Computed values

Crystal & Space group & System & Functional & Remark & Result & experimental value \\
\hline
LaFeSi & P4/nmm & +1.5% biaxial strain in the (100) plane & SevenNet-0 (machine-learned potential) & - & ΔE vs. the undeformed cell 3.403 meV atom⁻¹; mean in-plane stress σ_∥ (positive = tensile) 1.779 GPa & - \\
BaPbRhGe₂ & I4mm & - & DFT-r2SCAN & - & length of lattice vector a 4.710 Å; c-axis lattice parameter 10.73 Å; volumetric mass density 8.268 g/cm3; ⟨d_NN⟩ 2.746 Å & - \\
Sn5Ge3O8 & P4mm & -1.2% biaxial strain in the (001) plane & HSE06@PBE & - & calculated direct band gap 2.139 eV & - \\
plumbous oxide & P4/nmm & - & r2SCAN+rVV10 & - & length of lattice vector a 3.483 Å; c-axis lattice parameter 6.078 Å; volumetric mass density 10.05 g/cm3; ⟨d_NN⟩ 2.223 Å & a = 3.978, c = 5.026 Å (300 K, diffraction), density = 9.335 g/cm³ (litharge (red)) \\
MoCo₅ & Cmmm & - & DFT-r2SCAN & - & volumetric mass density 9.524 g/cm3; ⟨d_NN⟩ 2.466 Å; length of lattice vector a 3.522 Å; unit-cell edge length b 10.95 Å; c-axis lattice parameter 3.534 Å; average Co-site bond length (12 nearest neighbors) 2.518 Å & - \\
Cs₄K₂SbP & P-6m2 & under uniaxial strain of -1% in the [0001] direction & DFT-HSE06 & - & electron effective mass m* 0.20 m₀ & - \\
Cs₂TeCl₄I₂ & I4/m & - & DFT-HSE06 & - & calculated bandgap energy 2.49 eV & - \\
Co₂PtPd & P4/mmm & under uniaxial strain of -0.5% in the [001] direction & DFT (LDA) & - & magnetization M 1.08 μ_B/atom & - \\
Ba₄SbBr₅ & C2/m & - & GLLB-SC & - & orientationally averaged effective hole mass (harmonic average) 1.700 m₀ & - \\
Nb₂Ni & P4/nmm & - & optPBE-vdW & - & formation energy per atom -0.12 eV/atom & - \\
Sc₃Ga₂Al₂N₇ & R3m & - & r2SCANh+SOC & - & volume 9.9 Å3/atom & - \\
Y4HfNi5 & P4/mmm & - & MACE-MPA-0 (machine-learned potential) & - & K_0 84 GPa & - \\
C₆H₆F₈O₆ & C2/c & external pressure of 1 GPa & mTASK & - & calculated direct band gap 6.217 eV & - \\
lead tetroxide & Pbam & +1% equibiaxial strain in (001) & DFT-PBEsol & - & electron effective mass m* 0.56 m₀ & - \\
MnPt₅Sb & P4/mmm & - & MACE-MPA-0 (machine-learned potential) & - & K_0 189 GPa & - \\
Li6TaBiO8 & Fmm2 & -1% uniaxial strain along [010] & PET-OMat-S+D3(BJ) (machine-learned potential) & - & volume 9.6 Å3/atom & - \\
CrAl3 & I4/mmm & - & r2SCAN+rVV10 & - & magnetization M 0.00 μ_B/atom & - \\
Sr₃Ga₂As₄ & C2/c & -0.8% equibiaxial strain in (100) & DFT-r2SCAN & - & orientationally averaged effective hole mass (harmonic average) 0.266 m₀; ΔE vs. the undeformed cell 1.233 meV atom⁻¹; mean in-plane stress σ_∥ (positive = tensile) -0.852 GPa & - \\
Mn₄Co₂PbSi & P-4m2 & - & DFT (LDA) & doubtful & magnetization M 0.39 μ_B/atom & - \\
Rb2GeClBr5 & I4mm & +1.6% biaxial strain in the (001) plane & DFT-PBEsol & - & electron effective mass m* 0.34 m₀ & - \\
Ba₂NiCu₃Si₂ & P3m1 & - & DFT-HSE06 & - & elastic tensor component C33 111.1 GPa; elastic tensor component C44 10.74 GPa; Poisson's ratio (Hill) 0.308 & - \\
Ru₂Pd₃Pt₃ & C222 & - & r2SCAN+SOC & - & electronic DOS in a window of about ±0.2 eV centered on the Fermi energy 1.273 states/eV per atom & - \\
Be₂Si₂SbAs₃ & C2 & - & DFT-HSE06 & - & calculated direct band gap 1.405 eV; median optical excitation energy 5.112 eV & - \\
InNi₈CuSn₂ & P3m1 & same cell size and shape as PdNi₈CuSn₂ & r2SCAN+rVV10 & - & electronic DOS in a window of about ±0.4 eV centered on the Fermi energy 0.745 states/eV per atom & - \\
Ni₂Mo₂AgCu₃ & P4mm & same cell size and shape as Ti₂Mo₂AgCu₃ & DFT-r2SCAN & - & ⟨d_NN⟩ 2.614 Å; first-shell ⟨d⟩ at the Ni site 2.786 Å & - \\
Ba4N2BrI & R-3m & - & DFT-PBEsol & - & orientationally averaged effective hole mass (harmonic average) 1.356 m₀ & - \\
Mn₂SbBi & R-3m & same cell size and shape as Sc₂SbBi & PET-OMat-S (machine-learned potential) & - & elastic tensor component C44 16.50 GPa; Poisson's ratio (Hill) 0.301; polycrystalline P-wave velocity 2.610 km/s; polycrystalline transverse sound velocity 1.392 km/s; elastic Debye temperature θ_D 155.2 K & - \\
AgCu2Al & P4/mmm & - & DFT-r2SCAN & - & K_0 135 GPa & - \\
Bi2Se3 & P21/m & - & optPBE-vdW & - & energy at which optical absorption first reaches 10 per micrometre 1.541 eV; reflectance R at λ = 589 nm 53.14 %; refractive index at 589 nm 5.714; k at 589 nm 1.924; refractive index at 193 nm 0.881; k at 193 nm 1.242 & - \\
VCuAl & P4/nmm & ε_biax = -1.5% in the (100) plane, all other strains zero & BEEF-vdW & - & electronic DOS in a window of about ±0.2 eV centered on the Fermi energy 0.553 states/eV per atom; ΔE vs. the undeformed cell 6.244 meV atom⁻¹; mean in-plane stress σ_∥ (positive = tensile) -4.795 GPa & - \\
B₅PBi₂Sb₂ & Imm2 & - & MS2 & - & volume 17.4 Å3/atom & - \\
Cu₆AuSn & P-6m2 & - & SevenNet-l3i5 (machine-learned potential) & - & K_0 130 GPa & - \\